Calculated properties

Within HSE06+BSE, ZrO2 in Pca21 (+4.5% shear strain between [010] and [100]) is found to have a RI at 589 nm (incl. excitons) of 2.341. As measured, unstrained ZrO2 (phase not stated) has a refractive index of 2.2 (at 633 nm).

Within HSE06+BSE, AlB6P7 in R3 is found to have a RI at 589 nm (incl. excitons) of 3.287.

YZrNO2 in I212121 (at 8 GPa) was studied in HSE06+BSE, where its RI at 589 nm (incl. excitons) equals 2.450.

InSiGe$_2$C$_3$N in No. 6 (cell parameters taken from GaSiGe$_2$C$_3$N) was studied in HSE06+BSE, where its RI at 589 nm (incl. excitons) equals 2.725.

Within HSE06+BSE, GaSCl in P3m1 is found to have a RI at 589 nm (incl. excitons) of 2.231.

Within HSE06+BSE, Ge2N2O in Cmc21 (+0.75% uniaxial strain along [100]) is found to have a RI at 589 nm (incl. excitons) of 2.086. In experiments on Ge2N2O (phase not stated), the refractive index is 1.8 (film, GeO2 layer nitrided by long ammonia anneal).

zinc aluminate spinel ((111) plane strained biaxially by +1.2%) was studied in G0W0+BSE, where its RI at 589 nm (incl. excitons) equals 1.789. Experimentally, unstrained ZnAl2O4 (Fd-3m) has a refractive index of 1.805 (at 589 nm).

Within G0W0+BSE, GaBN$_2$ in No. 187 is found to have a RI at 589 nm (incl. excitons) of 2.274.